Formula	Space group	Case	expt.	Method	V/N [Å^3/atom]
zirconium niobium molybdenum nitride (Zr3Nb2MoN6)	P3m1	-	-	r2SCAN+SOC	11.2
HfNi2Si2	I4/mmm	-2% uniaxial strain along [001]	-	LDA	12.9
yttrium tantalum boride (YTaB4)	P6/mmm	-	-	SCAN	10.3
Mg4PdAl intermetallic	I422	-	-	rMS-RPBEl	20.1
PdPt5Ag2	Immm	+1.6% uniaxial strain along [001]	-	EAM (force field)	15.1
B2PSb	Pmc21	-	-	PET-OMat-S (machine-learned potential)	14.8
Ag5Pd intermetallic	P-62m	-	-	r2SCAN	16.9
Zn4STe3	Amm2	-	-	PET-OMAD-S (machine-learned potential)	25.7
LaPdGa	C2/m	-	-	SevenNet-l3i5 (machine-learned potential)	22.5
silver indium antimonide (Ag3InSb2)	I4/mmm	-	-	rev-vdW-DF2	23.9
dehydroxylated pyrophyllite (Al2Si4O11)	P-1	+1.5% uniaxial strain along [010]	unstrained Al2Si4O11 (P-1): volume 13.06 Å³/atom (diffraction)	rVV10	13.3
sodium hafnium arsenide (Na2HfAs2)	P-3m1	-	-	r2SCAN	22.7